{"formula": "PdCo4", "sg": "I4/mmm", "xc": "MACE-MPA-0 (machine-learned potential)", "cell volume per atom [Å³/atom]": 11.9}
{"formula": "ZrGeSi2O8", "sg": "Pm", "xc": "DFT (PBE)", "ρ [g cm⁻³]": 4.993, "mean nearest-neighbour distance [Å]": 1.853, "length of lattice vector a [Å]": 4.430, "length of lattice vector b [Å]": 2.889, "c lattice constant [Å]": 9.042, "angle between the a and c axes of the conventional cell [°]": 90.01}
{"formula": "InGa3Se4", "sg": "P3m1", "xc": "GW (G0W0@PBE)", "computed minimum direct energy gap [eV]": 1.475}
{"formula": "Hg5S3SeTe", "sg": "R3m", "case": "ε_biax = -1.5% in the (0001) plane", "xc": "CHGNet 0.3.0 (machine-learned potential)", "cell volume per atom [Å³/atom]": 28.9}
{"formula": "hexagonal close-packed osmium", "case": "ε_biax = +0.75% in the (0001) plane", "xc": "PET-OMat-S (machine-learned potential)", "remark": "without LO-TO splitting", "ω_max(Γ) [cm^-1]": 204}
{"formula": "Mg3ZnTe4", "sg": "P-43m", "xc": "TPSS", "remark": "doubtful", "electron effective mass m* [mₑ]": 0.18}
{"formula": "MgCdZn2Te4", "sg": "Cm", "case": "ε_biax = +0.75% in the (001) plane", "xc": "HSE06@PBE", "computed minimum direct energy gap [eV]": 1.977}
{"formula": "willemite-II silicon nitride", "xc": "GLLB-SC", "computed minimum direct energy gap [eV]": 6.984, "measured": "Si3N4 (cubic spinel, Fd-3m): band gap = 4.8 eV (powder, soft X-ray absorption and emission spectroscopy)"}
{"formula": "Sn5Se2Te3", "sg": "R-3m", "case": "uniaxial strain ε = -1.2% along [0001]", "xc": "r2SCAN meta-GGA", "strain averaged over the two transverse directions [%]": 0.411}
{"formula": "HfZrTiN3", "sg": "P3m1", "case": "ε_biax = +3% in the (0001) plane", "xc": "MS2", "remark": "doubtful: the k-mesh, or the interpolation on it, may be too coarse", "DOS within ~0.2 eV of E_F [states/eV per atom]": 0.348}
{"formula": "Tl3SbO3", "sg": "R3m", "xc": "MACE-MPA-0 (machine-learned potential)", "cell volume per atom [Å³/atom]": 24.2}
{"formula": "TiSi2O6", "sg": "C2", "case": "uniaxial strain ε = -1.2% along [010]", "xc": "MACE-MPA-0 (machine-learned potential)", "cell volume per atom [Å³/atom]": 15.1}
{"formula": "Mg2ZnO3", "sg": "I4/mmm", "case": "(001) in-plane biaxial strain of +1.6%, no out-of-plane cell relaxation", "xc": "DFT (PBEsol)", "hole eff. mass (directional harmonic avg.) [mₑ]": 0.868, "strain energy per atom [meV/atom]": 5.204, "average in-plane stress (σ_xx + σ_yy)/2 (tensile > 0) [GPa]": 5.640}
{"formula": "AlBNSb", "sg": "P-6m2", "xc": "vdW-DF-cx", "cell volume per atom [Å³/atom]": 16.5}
{"formula": "AuP2SbSe6", "sg": "C2", "xc": "r2SCAN+D3(BJ)", "average of the 6 shortest interatomic distances from the Au site [Å]": 2.922}
{"formula": "Ge2ZrTiO8", "sg": "P2", "xc": "DFT (PBE)", "remark": "doubtful", "hole eff. mass (directional harmonic avg.) [mₑ]": 3.341}
{"formula": "In3AlO6", "sg": "R3", "case": "+0.5% biaxial strain in the (11-20) plane", "xc": "MACE-MPA-0 (machine-learned potential)", "cell volume per atom [Å³/atom]": 12.0}
{"formula": "CaCo11O16", "sg": "P-4m2", "xc": "PBE+U", "cell volume per atom [Å³/atom]": 9.9}
{"formula": "tantalum disulfide (TaS2)", "case": "two-dimensional crystal", "xc": "optB88-vdW", "workfunction [eV]": 5.30}
{"formula": "SrSn3O4", "sg": "Cm", "xc": "rev-vdW-DF2", "electron effective mass m* [mₑ]": 0.73}
{"formula": "ZnCd2Se2Te", "sg": "P3m1", "xc": "DFT (PBE)", "B_0 [GPa]": 44}
{"formula": "Fe2Pt3Mn3", "sg": "P4mm", "xc": "DFT (PBEsol)", "remark": "doubtful", "cell volume per atom [Å³/atom]": 12.6}
{"formula": "RuAl2B6", "sg": "R-3m", "xc": "DFT (PBE)", "ρ [g cm⁻³]": 4.713, "mean nearest-neighbour distance [Å]": 1.953, "length of lattice vector a [Å]": 5.211, "c lattice constant [Å]": 9.882, "average of the 12 shortest interatomic distances from the Ru site [Å]": 2.393}
{"formula": "Mo2SSe3", "case": "two-dimensional crystal, in-plane ε_xx = ε_yy = +1.5%", "xc": "HSE06@PBE", "remark": "doubtful", "ionization energy [eV]": 5.47}